tetragonal In$_3$As$_2$Sb (No. 119)
functional: PET-OMAD-S (machine-learned potential)
mean atomic volume: 30.3 A^3/atom

1T-HfSe2 (P-3m1)
functional: RPBE
calculated electronic band gap: 0.27 eV
experiment: band gap = 1.31 eV (20 K, transmittance and thermoreflectance)

Co2Pd (P-3m1)
functional: PBEsol
mean atomic volume: 12.0 A^3/atom

monoclinic PtAgCu$_4$ (No. 6), (001) plane strained biaxially by +1%
functional: PBEsol
a: 4.469 Å
lattice constant b: 2.765 Å
c-axis lattice parameter: 6.363 Å
ρ$_{calc}$: 11.81 g cm⁻³
mean nearest-neighbor separation: 2.550 Å
shortest Pt–neighbor distance in the first coordination shell: 2.594 Å

trigonal NbMo$_2$S$_3$Se$_3$ (No. 156)
functional: LAK
near-Fermi-level density of states (DOS, window half-width ≈ 0.2 eV): 0.269 states/eV per atom

cubic MoMn$_2$Si (No. 225)
functional: LDA
lowest optical phonon frequency at Γ (imaginary shown as negative): 221.3 1/cm

trigonal ordered Ga$_{0.5}$Al$_{0.5}$N (No. 156), (11-20) plane strained biaxially by -1.6%
functional: PBE
calculated electronic band gap: 2.69 eV

VTaC2 (P-6)
functional: PET-MAD-S 1.6 (machine-learned potential)
Voigt–Reuss–Hill shear modulus: 121.0 GPa
VRH Young's modulus: 310.9 GPa
single-crystal elastic constant C11: 386.2 GPa
single-crystal elastic constant C12: 205.4 GPa
single-crystal elastic constant C13: 107.8 GPa
single-crystal elastic constant C33: 564.6 GPa

Pb2SnTiO6 (R3m), -1.6% uniaxial strain along [0001]
functional: PBE
a: 5.754 Å
c-axis lattice parameter: 13.96 Å
ρ$_{calc}$: 8.423 g cm⁻³
mean nearest-neighbor separation: 2.084 Å
shortest Sn–neighbor distance in the first coordination shell: 2.033 Å
distance from tin to the furthest atom in its first coordination sphere: 2.128 Å

rhombohedral Pb$_5$C$_4$Ge (No. 160)
functional: PET-OMAD-S (machine-learned potential)
Voigt–Reuss–Hill shear modulus: 24.35 GPa
VRH Young's modulus: 65.65 GPa
single-crystal elastic constant C11: 112.5 GPa
single-crystal elastic constant C12: 51.16 GPa
single-crystal elastic constant C13: 54.07 GPa
single-crystal elastic constant C33: 105.4 GPa

GeZr2O6 (C222)
functional: PBE
remark: doubtful
hole conductivity effective mass (directional harmonic mean): 3.263 m₀

orthorhombic ordered AlP$_{0.25}$As$_{0.5}$Sb$_{0.25}$ (No. 38)
functional: PBE
hole conductivity effective mass (directional harmonic mean): 0.230 m₀
Voigt–Reuss–Hill shear modulus: 37.65 GPa
VRH Young's modulus: 94.44 GPa
isotropic Poisson ratio (VRH): 0.254
empirically predicted hardness H$_V$: 5.684 GPa

HfW2S3Se3, sheet, +1.5% biaxial strain in its plane
functional: r2SCAN
remark: doubtful
CBM depth below vacuum: 5.50 eV

monoclinic YLuSi$_2$O$_7$ (No. 5), under uniaxial strain of -0.8% in the [001] direction
functional: PBEsol
hole conductivity effective mass (directional harmonic mean): 2.465 m₀
strain-induced change in total energy: 0.360 meV atom⁻¹
tension-positive uniaxial stress: -0.992 GPa

tetragonal RbAgO (No. 139), -1.5% biaxial strain in (001), no Poisson relaxation
functional: PBEsol
effective mass of electrons: 0.48 m₀

rhombohedral NiSnO$_3$ (No. 161)
functional: revPBE
largest local magnetic moment (spin contribution): 1.494 μB

hexagonal YNbSe$_4$ (No. 187)
functional: PET-MAD-S 1.6 (machine-learned potential)
remark: doubtful: it includes the strain energy of another functional's geometry
formation energy: -1.06 eV/atom

Ti4SeS7, sheet
functional: HSEsol
calculated minimum vertical band gap: 0.283 eV

Al₃Ni₂Tb (P6/mmm, hexagonal)
functional: PBE
mean atomic volume: 16.0 A^3/atom

zinc-blende AlP (F-43m)
functional: LDA
hole conductivity effective mass (directional harmonic mean): 0.347 m₀

AlAs
functional: r2SCAN
remark: without LO-TO splitting
highest optical phonon frequency at Γ: 359 1/cm
experiment: highest zone-centre phonon = 363 cm⁻¹ (zinc blende, Raman)

rhombohedral Ag$_3$Cu$_2$NiSn$_2$ (No. 160), pressurized to 12 GPa
functional: PBEsol
near-Fermi-level density of states (DOS, window half-width ≈ 0.2 eV): 0.334 states/eV per atom

tetragonal Hf$_2$TiCN$_2$ (No. 139)
functional: MACE-MPA-0 (machine-learned potential)
formation energy: -1.57 eV/atom

orthorhombic Ag$_4$Sn (No. 68)
functional: MACE-MPA-0 (machine-learned potential)
lowest optical phonon frequency at Γ (imaginary shown as negative): -49.91 1/cm